Lu2SrS2H4 [No. 139] by HSE06 => calculated energy band gap 1.2 eV
Cu3RbTeSe [No. 156] by PBEsol (remark: without LO-TO splitting) => highest optical phonon frequency at Γ 321 1/cm
InMoO4F [C2/m], +1.5% uniaxial strain along [001] by HSE06 => calculated energy band gap 5.4 eV
ZrYAs [No. 129] by PET-MAD-S 1.6 (machine-learned potential) => second-order elastic constant C44 56.66 GPa, VRH Poisson's ratio 0.248, polycrystalline P-wave velocity 4.688 km/s, transverse sound velocity v_t of the polycrystalline aggregate 2.714 km/s, elastic Debye temperature θ_D 317.9 K
Pb2CuAs3 [No. 9], +3% biaxial strain in the (010) plane by PET-MAD-S 1.6 (machine-learned potential) => wavenumber of the lowest-lying optical phonon at the Brillouin zone centre (negative if imaginary) 39.00 1/cm
Al3GaAs3Sb [No. 8] by rSCAN => calculated smallest direct gap 1.388 eV
Hf2TaSn [Cmcm] by AM05 (remark: doubtful: it includes the strain energy of another functional's geometry) => ΔH_f -0.2 eV atom⁻¹
AlFBrI [R3m] by r2SCAN+rVV10 (remark: doubtful) => directionally averaged hole effective mass (harmonic mean) 0.492 mₑ
AgPd [No. 187] by optB88-vdW => ΔH_f -0.1 eV atom⁻¹
AgAlO2 [P63/mmc] by r2SCAN => Hill shear modulus 64.83 GPa, aggregate Young's modulus Y (VRH) 173.2 GPa, ΔE relative to R-3m -0.05 meV/atom, VRH Poisson's ratio 0.336
In4PAsSb2 [No. 160], at 2 GPa by r2SCAN => wavenumber of the lowest-lying optical phonon at the Brillouin zone centre (negative if imaginary) 27.62 1/cm
Pd2Co3La [No. 65], -1% uniaxial strain along [010] by PBEsol (remark: without LO-TO splitting) => highest optical phonon frequency at Γ 302 1/cm
magnesium telluromolybdate [No. 149], on the lattice of MgMnTeO6 by SevenNet-l3i5 (machine-learned potential) (remark: without LO-TO splitting) => highest optical phonon frequency at Γ 689 1/cm
CuAgBa2 [No. 160], -3% biaxial strain in the (11-20) plane, other dimensions held by r2SCAN => nearest-neighbor distance averaged over all atoms 2.972 Å, minimum first-shell distance around Ba 3.323 Å, longest Ba–X distance (X = first-shell neighbor) 3.408 Å
PbSr4Se5 [No. 87] by PBEsol => directionally averaged hole effective mass (harmonic mean) 0.360 mₑ, Hill shear modulus 28.01 GPa, aggregate Young's modulus Y (VRH) 70.10 GPa, second-order elastic constant C11 100.7 GPa, second-order elastic constant C12 25.05 GPa
CdAsP [No. 5] by PBEsol => elastic Debye temperature θ_D 250.1 K
SnPt3S6Se2 [P3m1] by HSE06+D3(BJ) => CBM effective mass 0.61 mₑ
Al3NiPtRh [No. 156], -1.5% biaxial strain in the (0001) plane by BEEF-vdW => V/N 13 Å³ per atom
MoVF6 [No. 148], +0.75% uniaxial strain along [11-20] by r2SCAN => calculated energy band gap 0.5 eV
BaCa2SiO5 [P-42m] by r2SCAN => CBM effective mass 0.44 mₑ
D019 Fe3Sn [P63/mmc], +2.4% biaxial strain in the (0001) plane by SCAN => magnetization M 2.0 μ_B/atom [measured: unstrained Fe3Sn (P63/mmc): saturation moment per atom = 1.7 μB (single crystal, 2 K, SQUID magnetometry)]
RuPdSrGe2 [No. 119] by HISS => average DOS within approximately ±0.2 eV of the Fermi level 0.213 states/eV per atom
Ga2Pt2Rh [No. 164] by LDA (VWN) => average DOS within approximately ±0.2 eV of the Fermi level 0.221 states/eV per atom
Cr2Mo6Ti3Zr [No. 160], on the lattice of Hf3ZrMo6Cr2 by HSE06 => average DOS within approximately ±0.4 eV of the Fermi level 0.467 states/eV per atom